DFT results

| formula | space group | case | method | result | experimental value |
|---|---|---|---|---|---|
| stannite Cu2CdGeTe4 | - | biaxially strained by -1.2% in the (001) plane | HSE | calculated lowest direct bandgap 0.756 eV; strain energy per atom 1.681 meV atom⁻¹; direction-averaged in-plane stress σip (positive for tension) -0.770 GPa | - |
| alpha-N | Pa-3 | at 2 GPa | HSE06+D3 | calculated lowest direct bandgap 9.195 eV | N2 (Pa-3): optical gap = 8.5 eV (film, 6 K, VUV absorption) |
| LiClF6 | R-3, rhombohedral | - | DD-r²SCANH | calculated lowest direct bandgap 6.938 eV; median energy of optical transitions 10.52 eV | - |
| HfS2Br2 | C2/m, monoclinic | biaxially strained by +4.5% in the (001) plane | PBE0 | calculated lowest direct bandgap 3.279 eV | - |